First-principles data

KTlI2 (P-3m1) | r2SCAN meta-GGA | electron band mass 0.39 m_0
Al (Fm-3m), at 3 GPa | DFT-LDA | mean atomic volume 15.3 Å3/atom; vs experiment: Al (Fm-3m) at ambient pressure: volume = 16.60 Å³/atom (diffraction)
zinc-blende aluminum nitride, uniaxially strained by +2% along [001] | GW (G0W0 from PBE) | calculated band gap 4.52 eV; vs experiment: unstrained AlN (zincblende, F-43m): band gap = 5.34 eV
Sr2BiTaO6 (I4/m) | HSEsol | calculated band gap 3.73 eV
Cs2BiAsO4 (C2), on the lattice of Cs2BiSbO4 | GGA-PBE (remark: doubtful) | direction-averaged hole mass mh (harmonic mean) 3.355 m_0
ordered Cd0.5Zn0.5S (P-4m2), -4.5% [100] uniaxial strain, lateral dimensions fixed | GGA-PBE | mean nearest-neighbour (NN) spacing 2.383 Å | shortest Zn–X distance (X in the first shell) 2.332 Å | largest Zn–ligand distance in the first coordination shell 2.353 Å
Sr2NbTiO6 (P4/mmm) | r2SCAN meta-GGA | mean atomic volume 12.6 Å3/atom
Ca2Ni6P5 (I4/mmm), under 4 GPa | PET-OMAD-S (machine-learned potential) | mean atomic volume 12.9 Å3/atom